First-principles data

beta-Sb2Te3, Cd substituting for Sb (site 2 of 2), 1 in every 12 substituted
functional: GGA-PBEsol
remark: doubtful: the k-mesh, or the interpolation on it, may be too coarse
lattice parameter a: 7.571 angstrom
b lattice parameter: 22.18 angstrom
c-axis lattice parameter: 4.378 angstrom

hexagonal C2WZr in P-6m2, #187
functional: GGA-PBEsol
lattice parameter a: 3.097 angstrom
c-axis lattice parameter: 5.391 angstrom
ρ: 11.09 g/cc
mean nearest-neighbour (NN) spacing: 2.207 angstrom
shortest interatomic distance: 2.173 angstrom

orthorhombic perovskite NbO3Sr
functional: SevenNet-0 (machine-learned potential)
volume: 13.6 Å3/atom
observed: volume 13.07 Å³/atom (diffraction)

tetragonal BiKMn in P4/nmm, #129, neutral Bi-on-Mn antisite, 24-atom supercell, elemental reference states
functional: MACE-MPA-0 (machine-learned potential)
formation energy E_f: -0.20 eV

orthorhombic Ga2InP3 in Imm2, #44, (010) facet, film thickness 11.8 Å
functional: GGA-PBE
remark: doubtful: it includes the strain energy of another functional's geometry
surface energy γ: 0.73 J m⁻²

cubic IK in Pm-3m, #221, (110) facet, film thickness 12.3 Å
functional: GGA-PBE
E_vac − E_VBM: 5.04 eV
observed: IK (Fm-3m): ionisation energy 7.3 eV (photoemission threshold)

trigonal Ge2SbScTe5 in P3m1, #156, neutral Ge-on-Te antisite (next to 3 Sc), 36-atom supercell, elemental reference states
functional: DFT-LDA
remark: doubtful: it includes the strain energy of another functional's geometry
formation energy E_f: 3.12 eV

BiSbS3 in Pnma
functional: PBE+D3(BJ)
volume: 23.9 Å3/atom

monoclinic ordered TiGe0.5Si1.5 in C2, #5, (100) facet, film thickness 4.2 Å
functional: GGA-PBE
electronic DOS in a window of about ±0.2 eV centered on the Fermi energy: 0.648 states/eV per atom

tetragonal ordered Ge0.5Si0.5O2 in I4_1md, #109, (110) facet, film thickness 8.6 Å
functional: PBEsol+D3(BJ)
E_vac − E_CBM: 5.43 eV

Si2CGe in Pmc21, neutral Ge-on-Si antisite (site 1 of 2), 32-atom cell
functional: r²SCAN
electronic DOS in a window of about ±0.4 eV centered on the Fermi energy: 0.078 states/eV per atom

monoclinic MoSe8Ta3 in Cm, #8, P substituting for Se (site 7 of 8), 6.25% P substitution
functional: rev-vdW-DF2
electronic DOS in a window of about ±0.4 eV centered on the Fermi energy: 0.597 states/eV per atom

SrAg2Si2 in I4/mmm, (100) surface, 6.5 Å film
functional: DFT-LDA
theoretical bandgap: 0.00 eV

triclinic AlGe2Si13 in P1, #1, near configuration
functional: r²SCAN
lattice parameter a: 8.669 angstrom
b lattice parameter: 8.688 angstrom
c-axis lattice parameter: 10.25 angstrom
shortest Al···Al pair distance d_min: 2.859 angstrom

cubic AsB, (110) facet, film thickness 13.5 Å
functional: GGA-PBEsol
mean nearest-neighbour (NN) spacing: 2.044 angstrom
vertical distance between the film's topmost and bottommost nuclei: 12.17 angstrom
shortest interatomic distance: 1.999 angstrom

hexagonal BiCu in P6_3/mmc, #194, (11-20) facet, film thickness 4.3 Å
functional: GGA-PBEsol
mean nearest-neighbour (NN) spacing: 2.574 angstrom
vertical distance between the film's topmost and bottommost nuclei: 2.116 angstrom
shortest interatomic distance: 2.545 angstrom

SnPtS4 in C2/m, sheet, 2 layers
functional: r²SCAN+D3(BJ)
theoretical bandgap: 1.26 eV

rhombohedral CuFe in R-3m, #166
functional: GGA-PBEsol
volume: 11.3 Å3/atom

MnP-type TeZr in Pnma, #62, (001) facet, film thickness 3.5 Å
functional: GGA-PBE
surface energy γ: 1.06 J m⁻²

tetragonal CuO2Sn in P4mm, #99, 2D slab, 2L
functional: PBE+D3(BJ)
mean nearest-neighbour (NN) spacing: 2.025 angstrom
thickness t measured between outermost atomic centres: 5.917 angstrom
mean layer spacing: 4.355 angstrom

CoGe, film, in (100) orientation,, roughly 11 Å in thickness, outermost Co sites occupied by Pd
functional: GGA-PBEsol
mean nearest-neighbour (NN) spacing: 2.360 angstrom
thickness t measured between outermost atomic centres: 10.45 angstrom
distance from a substituent to the closest unsubstituted atom of the slab: 2.425 angstrom

SrPbZrTiO6 in I-4, (100) surface, 11.4 Å film
functional: HSE
theoretical bandgap: 3.87 eV

trigonal ordered Hg0.5Zn0.5Se in P3m1, #156, (11-20) facet, film thickness 4.1 Å
functional: DFT-LDA
remark: doubtful: it includes the strain energy of another functional's geometry
surface energy γ: 0.27 J m⁻²

tetragonal GeLaSi in I-4m2, #119
functional: GGA-PBE
C33: 101.2 GPa
C44: 20.39 GPa